Computed values

ZrHfO4 (P-4m2), at 3 GPa by LDA -> calculated energy gap 4.16 eV
Zn2STe (P3m1) by WC -> calculated energy gap 0.34 eV; vs measured: ZnS0.5Te0.5 (alloy): band gap = 2.36 eV
Si5C4Ge (Cm), ε_biax = +0.8% in the (001) plane by PBEsol -> calculated energy gap 0.00 eV
vacancy-ordered double perovskite cesium tin(IV) chloride, +2.4% uniaxial deformation along [001], cell otherwise fixed by HSE06@PBE -> calculated energy gap 3.98 eV; vs measured: unstrained Cs2SnCl6 (Fm-3m): optical gap = 4.39 eV (powder, UV-vis absorption edge)
SiGeO4 (P1) by PBEsol -> calculated energy gap 4.02 eV
Y5Pb3 (P63/mcm), +1% biaxial strain in the (10-10) plane by PBEsol -> calculated energy gap 0.00 eV
Zr7C3N4 (C2/m) by PBE -> calculated energy gap 0.00 eV
3C-silicon carbide (F-43m) by PBE0 -> calculated energy gap 2.98 eV; vs measured: band gap = 2.39 eV (3C, 298 K)